Task: estimate the r2SCAN result for Ti6BP2 (P-62m).
Answer: net moment 0.00 μB/atom

Q: What does PBEsol, fully quasi-harmonic give for half-Heusler TaRuSb?
A: The mean linear thermal expansion at 300 K in the full quasi-harmonic approximation by PBEsol is 5.9 10⁻⁶/K.

Task: estimate the r2SCAN result for Rb$_2$LiSeI (P4/nmm, #129).
Answer: volume 35.8 Å³/atom

Q: What does PBEsol give for AcSiH (Cmcm)?
A: The logarithmic mean energy of the phonons that couple is 23.6 meV and the product of λ and the phonons' mean square energy is 505 meV².

Task: estimate the r2SCAN+rVV10 result for InMoS$_2$ (P-6m2, #187).
Answer: net moment 0.00 μB/atom

Q: What does strained cells' stresses (PBEsol) give for HoSI (Pmmn, #59)?
A: The longitudinal modulus, as AMSET was given it is 29 GPa.

Task: estimate the anisotropic Eliashberg theory in PBEsol result for HfCdBi (P4/nmm, #129).
Answer: superconducting temperature by anisotropic Eliashberg theory 0.0 K

Task: estimate the PBEsol result for CuSb$_3$ (R-3m, #166).
Answer: logarithmic mean energy of the phonons that couple 9.2 meV, London penetration depth without defects 31 nm, coherence length without defects 227 nm, spread of the superconducting gap over the Fermi surface 40 % and product of λ and the phonons' mean square energy 91 meV²

Task: estimate the HSE06 result for ordered BiI$_{2.5}$Cl$_{0.5}$ (P1, #1).
Answer: theoretical least direct gap 3.21 eV

Task: estimate the r2SCAN result for ScOAt (Pmmn, #59).
Answer: electronic permittivity 5.19

Q: What does r2SCAN give for Dy$_2$Pd$_3$PbBi (R3m, #160)?
A: The energy of formation is -0.85 eV/atom.

Q: What does PBEsol give for ScNi2GaAl4 (I4/mmm)?
A: The phonon-limited resistivity at 300 K along the best direction is 8.89 μΩ cm, the ratio of the highest to the lowest resistivity by direction is 1.99, the phonon-limited resistivity at 77 K by Ziman's formula is 1.35 μΩ cm, the rise of the phonon-limited resistivity with temperature at 300 K is 0.38 % per K, the Drude lifetime of the electrons at 300 K is 17.0 fs and the plasma energy in PBEsol is 5.20 eV.

Task: estimate the r2SCAN+rVV10 result for KAuSe (Cmme, #67).
Answer: volume 31.3 Å³/atom
Experiment gives KAuSe (Cmcm) a volume of 29.27 Å³/atom (diffraction).

Q: What does r2SCAN+rVV10 give for TlPbSCl (P-1)?
A: The theoretical band gap is 1.53 eV.

Task: estimate the PBE, from the optical spectrum result for YSb$_7$ (Pm-3m, #221) (wavelength: 532, thickness: 10).
Answer: plasma energy of the free electrons 6.34 eV

Q: What does r2SCAN+rVV10 give for NaPb$_2$SbTe$_4$ (C2/m, #12)?
A: The volume is 32.6 Å³/atom.